We ran DFT-PBEsol on AuCu6In in P-6m2, hexagonal and found that its atomic volume is 13.2 Å^3/atom.
We ran DFT-r2SCAN on HfAu4Zn in C2/m, monoclinic and found that its minimum optical phonon frequency ω_min at the Γ point (imaginary modes negative) is 60.12 1/cm.
We ran DFT (LDA) on Cr3Sn in Pm-3n, cubic and found that its compression modulus is 232 GPa.
We ran DFT-PBEsol on Ag2Sb2MnTe6 in C2/m and found that its DOS near EF (about ±0.4 eV) is 0.380 states/eV per atom, its electron spin polarization in an energy window around EF is 31.79 %, its G_VRH is 19.12 GPa, its Young's modulus (Voigt–Reuss–Hill average) is 50.42 GPa, its max. atomic spin moment ms is 3.546 μ_B and its ν_VRH is 0.318.
We ran DFT-r2SCAN on URuB4 in Cmmm, orthorhombic (+1% uniaxial strain along [001]) and found that its atomic volume is 10.1 Å^3/atom.
When Cs3RbSe2 in P-4m2, tetragonal is calculated with DFT-PBEsol (remark: without LO-TO splitting), the highest optical phonon frequency at Γ is 106 1/cm.
When V3Pd2Pt in P4/mmm, tetragonal is calculated with DFT-PBEsol, the atomic volume is 13.7 Å^3/atom.
We ran PET-OMat-S (machine-learned potential) on Hf2Fe2RhPdAl2 in P-4m2, tetragonal and found that its minimum optical phonon frequency ω_min at the Γ point (imaginary modes negative) is 102.3 1/cm.
When MnTiH6 in R-3m, rhombohedral is calculated with DFT-HSE06, the calculated band gap is 0.00 eV.
We ran DFT-r2SCAN on AlB2-type tungsten diboride in P6/mmm, hexagonal (remark: doubtful: it includes the strain energy of another functional's geometry) and found that its heat of formation is -0.05 eV per atom.
When TlInB2O6 in R-3, rhombohedral (-1% biaxial strain in the (11-20) plane) is calculated with DFT (LDA), the atomic volume is 10.7 Å^3/atom.
When Ta7TiAu4 in I4mm is calculated with DFT-r2SCAN, the DOS near EF (about ±0.4 eV) is 0.803 states/eV per atom.
When Li5NI2 in Immm, orthorhombic is calculated with DFT-PBEsol (remark: doubtful), the harmonic average of the effective mass of holes over crystal directions is 2.919 m₀.
We ran DFT-PBEsol on Li2HgSiSe4 in I-42m, tetragonal and found that its ε(0) is 11.8.
When Tl2PBi in I-42d, tetragonal is calculated with r2SCAN+rVV10, the calculated band gap is 0.00 eV.
We ran WC on Ag3TlHfS4 in P-43m, cubic and found that its calculated band gap is 1.72 eV.
When HfV2WO10 in P4, tetragonal (at 10 GPa) is calculated with DFT (LDA) (remark: doubtful), the harmonic average of the effective mass of holes over crystal directions is 0.566 m₀.
We ran DFT-HSE06 on CoPt2Ni8 in C2/m, monoclinic (+1% biaxial strain in the (010) plane) and found that its magnetic moment is 0.88 Bohr magnetons per atom.
We ran RPA@r2SCAN on HfFeAuSi2 in I-4m2 (remark: doubtful: it includes the strain energy of another functional's geometry) and found that its heat of formation is -0.21 eV per atom.
When wurtzite-stannite copper zinc tin sulfide (+2.4% biaxial strain in the (010) plane, other dimensions held) is calculated with DFT-HSE06, the calculated Eg^dir is 1.280 eV, the strain energy is 10.91 meV atom⁻¹ and the mean in-plane normal stress in the tension-positive convention is 3.513 GPa.
When RuCo2PdNi4 in Pmmm is calculated with DFT-PBEsol, the heat of formation is 0.10 eV per atom.
Experiment gives NpAs (Fm-3m) a volume of 24.67 Å³/atom (diffraction). When NpAs in Fm-3m is calculated with DFT-r2SCAN, the atomic volume is 25.4 Å^3/atom.
When LaZnGa in P63/mmc, hexagonal is calculated with r2SCAN+D3(BJ), the DOS near EF (about ±0.2 eV) is 0.523 states/eV per atom.
When AgCuAl2S4 in I-42m, tetragonal (+0.5% biaxial strain in the (001) plane) is calculated with SevenNet-l3i5 (machine-learned potential), the atomic volume is 20.2 Å^3/atom.